Computed values

- BeAl2TeSe3 (space group P1): r2SCAN+rVV10 ΔEf -0.8 eV per atom
- CuNiCoFeO4 (space group P21/m): r2SCAN+U ΔEf -1.2 eV per atom
- ruthenium oxide (Ru3O4) (space group Pmn21): DFT (r2SCAN) ΔEf -0.9 eV per atom
- aluminum hafnium oxide (AlHf2O3) (space group P21/c): DFT (r2SCAN) ΔEf -2.8 eV per atom
- Li2YMn2Zr2N6H (space group Cm): DFT (r2SCAN) ΔEf -1.1 eV per atom
- potassium sodium phosphide (KNa2P) (space group Fm-3m): LAK ΔEf -0.4 eV per atom
- Ti4SiAs3 (space group P-6m2): DFT (r2SCAN) ΔEf -0.9 eV per atom
- Fe2NbSb (space group P3m1): r2SCAN+rVV10 ΔEf -0.1 eV per atom
- V3Si2O7 (space group C2/m): r2SCAN+U ΔEf -2.4 eV per atom
- LiSiBO4 (space group Pc): DFT (r2SCAN) ΔEf -2.8 eV per atom
- potassium iron telluride (K4FeTe3) (space group P21/m): hybrid DFT (HSE06) ΔEf -1.0 eV per atom
- Sr-Sn compound SrSn8 (space group P-3m1), no spin: r2SCAN+rVV10 ΔEf -0.2 eV per atom
- zinc cobalt oxide (ZnCoO2) (space group P-4m2): r2SCAN+U ΔEf -1.5 eV per atom
- barium molybdenum selenide (BaMoSe4) (space group I41/a): DFT (r2SCAN) ΔEf -1.0 eV per atom
- calcium tin sulfide (Ca2SnS4) (space group P21/m), no spin: r2SCAN+rVV10 ΔEf -1.4 eV per atom
- indium carbide (In4C) (space group P2/c): DFT (r2SCAN) ΔEf 0.0 eV per atom
- GeS3 (space group C2): r2SCAN+rVV10 ΔEf -0.3 eV per atom
- BaB2C4 (space group Ama2): DFT (r2SCAN) ΔEf -0.3 eV per atom
- Sc6Ni8Rh8Si7 (space group Fm-3m): DFT (r2SCAN) ΔEf -0.9 eV per atom
- Ag3VO4 (space group R3m): DFT (r2SCAN) ΔEf -1.2 eV per atom
- MoTcBr7 (space group P-1): r2SCAN+rVV10 ΔEf -0.6 eV per atom
- Nb-Cr-Co compound NbCrCo2 (space group Cmcm), no spin: DFT (r2SCAN) ΔEf 0.2 eV per atom
- potassium magnesium phosphide (K4MgP2) (space group R-3m): LAK ΔEf -0.5 eV per atom
- CsPN2 (space group C2/c): hybrid DFT (HSE06) ΔEf -0.6 eV per atom
- VI3 (vanadium(III) iodide) (space group P42/m): r2SCAN+U+rVV10 ΔEf -0.5 eV per atom; vs experiment: VI3 (phase not stated): formation enthalpy = -280.33 kJ/mol (298 K)
- cubic cadmium(II) selenide (space group F-43m): r2SCAN+rVV10 ΔEf -0.7 eV per atom; vs experiment: CdSe (P63mc): formation enthalpy = -144.4 kJ/mol (298 K, third-law analysis of optical vapour pressures and published emf data)
- Sc3AsSe6 (space group C2221): r2SCAN+rVV10 ΔEf -1.5 eV per atom
- AlSbSiO6 (space group P3): r2SCAN+rVV10 ΔEf -2.5 eV per atom
- Ti-Mo-Al compound Ti2Mo3Al5 (space group P21/m): DFT (r2SCAN) ΔEf -0.4 eV per atom
- cobalt platinum oxide (Co3Pt2O7) (space group P3): DFT (r2SCAN) ΔEf -1.0 eV per atom
- Y3TiPd12 (space group Im-3m): DFT (r2SCAN) ΔEf -0.8 eV per atom
- gallium boride (Ga2B3) (space group P-3m1): DFT (r2SCAN) ΔEf 0.3 eV per atom